Calculated properties

[PBEsol+DMFT] NiZn2Li3Na3O6 (P31m): theoretical electronic band gap = 3.0 eV
[B1WC] GeBiSe3 (R-3): theoretical electronic band gap = 1.0 eV
[rev-vdW-DF2] ordered TiSe1.5Te0.5 (P3m1), fixed Mo2Se3Te cell: theoretical electronic band gap = 0.0 eV
[r²SCAN] Ni4MnY2P3 (P-4m2): theoretical electronic band gap = 0.0 eV
[r2SCAN+D3(BJ)] Al2Mg2Se5 (P-3m1), under 2 GPa pressure: theoretical electronic band gap = 2.0 eV
[HSE03] wurtzite HgTe: theoretical electronic band gap = 0.0 eV; vs measured: HgTe (F-43m): band gap = 0 eV (a semimetal, at an unstated temperature)
[HSE06] Sc5SiTe4 (I4/m), (001)-plane biaxial strain: +4.5%: theoretical electronic band gap = 0.0 eV
[PBEsol] Co3Cr (Pmmn), fixed CrRu3 cell (remark: doubtful): theoretical electronic band gap = 0.0 eV
[HSE12s] Al2AgPd6 (Fmmm): theoretical electronic band gap = 0.0 eV
[r²SCAN] TaO3 (Pm-3m): theoretical electronic band gap = 0.0 eV
[r²SCAN] InGeTe3 (P21/m): theoretical electronic band gap = 0.0 eV
[GW (G0W0 from r2SCAN)] C8H9NOS (P-1), at 4.5 GPa: theoretical electronic band gap = 5.3 eV
[r²SCAN] Ba2GdSbO6 (Fm-3m): theoretical electronic band gap = 4.6 eV; vs measured: band gap = 4.46 eV (UV-Vis reflectance)
[OFR2] RhRuZr6 (I4/mmm): theoretical electronic band gap = 0.0 eV
[HSE06] InScNa2Cl6 (R3), +0.75% strain applied along the [1-100] axis: theoretical electronic band gap = 3.7 eV
[r²SCAN] Mo5W2 (I4/mmm): theoretical electronic band gap = 0.0 eV